Computed values

beta-beryllium oxide by r2SCAN+rVV10 => volume 7.1 Å3/atom [experiment: volume = 6.97 Å³/atom (diffraction)]
ordered Sn0.5Ge0.5S in #10 by rev-vdW-DF2 => volume 23.1 Å3/atom
MnSb2O6 in P-31m by r2SCAN+U => volume 12.2 Å3/atom [experiment: volume = 12.16 Å³/atom (298 K, diffraction)]
K4SiO4 in P-421c by r²SCAN => volume 17.2 Å3/atom [experiment: K4SiO4 (P21/c): volume = 17.59 Å³/atom (diffraction)]